Computed values

L12 GaNi3; r2SCAN meta-GGA; V/N 11.1 Å³ per atom
tetragonal AlZnPd4I (P4/mmm); r2SCAN meta-GGA; shear elastic modulus 23 GPa; E-modulus 62 GPa
orthorhombic WTi4C4N (Cmcm), (201) slab; r2SCAN meta-GGA; surface energy 3.48 J m⁻²
NdScGe (I4/mmm), (001) surface; r2SCAN meta-GGA; electron work function 2.41 eV
cubic Zr21Y6C26 (Fm-3m); DFT (PBEsol) (remark: the magnetic order is undecided); total magnetic moment per atom 0.02 Bohr magnetons per atom
tetragonal PbNi4Ta (P4/nmm); r2SCAN meta-GGA; shear elastic modulus 31 GPa; E-modulus 83 GPa
rhombohedral Zr (R-3m); r2SCAN meta-GGA; shear elastic modulus 35 GPa; E-modulus 94 GPa; vs experimental value: Zr (P63/mmc): shear modulus 36.4 GPa (single crystal, Hill average of measured single-crystal constants); Zr (hcp, P63/mmc): Young's modulus 99 GPa (polycrystal, commercially pure grade 702, may contain Hf)
Sc8Ta8N16H (P-6m2), no spin; r2SCAN meta-GGA; ΔEf -1.76 eV per atom
triclinic WNb2Li3O6 (P-1); r2SCAN meta-GGA; shear elastic modulus 107 GPa; E-modulus 264 GPa
trigonal Cu2SiSe3 (P31); HSE06 hybrid DFT; calculated energy band gap 1.18 eV
orthorhombic MgB7 (Imma); r2SCAN meta-GGA; ΔEf -0.16 eV per atom
monoclinic In3SbSe3 (Pm); G0W0 with spin-orbit coupling; calculated energy band gap 1.19 eV
tetragonal LiPN2 (I-42d); r2SCAN meta-GGA; V/N 9.3 Å³ per atom; vs experimental value: volume 9.31 Å³/atom (diffraction)
monoclinic Re2Ta2CrO15 (C2), (001) slab, spin-paired calculation; r²SCAN+rVV10; ionisation energy 8.99 eV
trigonal Nb3Al4O14 (P3); r2SCAN meta-GGA; calculated energy band gap 0.16 eV
orthorhombic NiErNd (Cmcm), interstitial hydrogen atom; r2SCAN meta-GGA (remark: 4f moments left out); interstitial hydrogen binding energy 0.81 eV; relaxation volume of one H interstitial 7.7 Å3; change in total magnetic moment of the cell on adding one H atom 0.00 μ_B
tetragonal CuBaLiSiTe4 (I-4), interstitial hydrogen atom; r²SCAN, against HSE06's band edges; depth of the donor charge transition level from the CBM 0.88 eV; acceptor level above the VBM 0.78 eV; ionization energy of the deepest defect level, measured from the nearer band edge 0.60 eV; formation energy of interstitial H⁺ with the Fermi level at the valence band maximum 1.12 eV
tetragonal Al2BeMgBaN4 (I4/m); r2SCAN meta-GGA; ΔEf -1.20 eV per atom
rhombohedral Cu3NiSc2 (R-3m); r2SCAN meta-GGA; ΔEf -0.28 eV per atom
rhombohedral SnZrO3 (R-3), neutral vacancy on the zirconium sublattice; r2SCAN meta-GGA (remark: unsure); vacancy-induced Δμ_tot 0.00 μ_B
orthorhombic RuN2 (Pnnm), (001) slab; r2SCAN meta-GGA; surface energy 1.49 J m⁻²
cubic BeCd3Te4 (P-43m); r²SCAN+rVV10; mass density 5.71 g cm⁻³; E_hull (compound itself excluded from the hull) 30 meV per atom; cohesive energy (E_coh) 2.71 eV per atom
orthorhombic NaSiB6 (Cmce), interstitial hydrogen atom; the study of a defect (r²SCAN+rVV10, against HSE06's band edges); defect formation energy for a midgap Fermi level, minimized over the allowed atomic chemical potentials 2.00 eV
Na9Ir8O24 (R-3); r2SCAN meta-GGA; B0 91 GPa
rhombohedral AlZn (R-3m); r2SCAN meta-GGA; shear elastic modulus 22 GPa; E-modulus 61 GPa
orthorhombic V2O7Se (P212121), (001) slab; r2SCAN meta-GGA; surface energy 0.11 J m⁻²
MnFe5Ir2 (P4/mmm); r2SCAN meta-GGA; ΔEf -0.16 eV per atom
tetragonal Al4CuPtNa2Si2 (I4/mmm), (001) slab; r2SCAN meta-GGA; electron work function 2.16 eV
monoclinic Al4V (P21/m); r2SCAN meta-GGA; shear elastic modulus 89 GPa; E-modulus 216 GPa
triclinic Mo11La12O36 (P-1); r²SCAN+U; maximum local magnetic moment 1.67 μ_B; Js 0.00 T
tetragonal Al5Pd2 (I4/mmm); DFT (PBEsol); B0 113 GPa
RbCuSe (Pnma); r²SCAN+rVV10; V/N 26.9 Å³ per atom